Computed values

CdSbAs [I2$_1$2$_1$2$_1$], temperature: 300
functional: r2SCAN+rVV10
κ$_{ph}$ ∥ c (300 K, BTE, r2SCAN): 3.44 W/m-K

HfZrO4 [Cmmm], temperature: 300, grain: 20
functional: r2SCAN
κ$_{ph}$ ∥ c (300 K, BTE, r2SCAN): 27.52 W/m-K

low-temperature monoclinic barium bismuth oxide [P2$_1$/c], temperature: 300
functional: r2SCAN
κ$_{ph}$ ∥ c (300 K, BTE, r2SCAN): 1.02 W/m-K
measured: BaBiO3 (C2/m): thermal conductivity 1.2 W/(m K) (polycrystal, 300 K, steady state)

AuSiAs [R3m], temperature: 300
functional: r2SCAN
κ$_{ph}$ ∥ c (300 K, BTE, r2SCAN): 17.48 W/m-K

phenakite-type Be$_2$GeO$_4$, temperature: 300
functional: r2SCAN
κ$_{ph}$ ∥ c (300 K, BTE, r2SCAN): 41.08 W/m-K

Fe$_7$Ga$_4$Al$_{20}$ [Pm$\bar{3}$], temperature: 300
functional: r2SCAN
κ$_{ph}$ ∥ c (300 K, BTE, r2SCAN): 1.54 W/m-K

dilithium metasilicate [Cmc2$_1$], temperature: 300
functional: r2SCAN
κ$_{ph}$ ∥ c (300 K, BTE, r2SCAN): 15.95 W/m-K

Mg$_2$HgTe$_3$ [Fdd2], temperature: 300
functional: r2SCAN
κ$_{ph}$ ∥ c (300 K, BTE, r2SCAN): 1.18 W/m-K